Within HSE, orthorhombic Cu2GeSe3 in Imm2 (-1% biaxial strain in the (010) plane) is found to have an atomic volume of 22 Å³ per atom. In experiments on unstrained Cu2GeSe3 (Cc), the volume is 21.48 Å³/atom (293 K, diffraction). Within r²SCAN, KLu2FeO6 in R-3 is found to have an atomic volume of 14 Å³ per atom. Within PET-MAD-S 1.6 (machine-learned potential), tetragonal Mg-Rh-Ag compound Mg₃RhAg₂ in P4/mmm is found to have an atomic volume of 17 Å³ per atom. Ba2SrPbS4 in P2/m was studied in vdW-DF-cx, where its atomic volume equals 29 Å³ per atom.